Formula	Space group	Theory	Average volume per atom [Å³ per atom]	measured
La4SbSe2S	Fmmm, #69	r2SCAN	29.5	-
ordered In0.25Al0.625Ga0.125Te0.5S0.5	Cm, #8	r2SCAN+D3(BJ)	27.0	-
Pt3Ir2Al	Cmmm	SevenNet-0 (machine-learned potential)	14.8	-
tetragonal BaCoS2	P4/nmm	PET-OMat-S (machine-learned potential)	21.8	volume 23.32 Å³/atom (diffraction)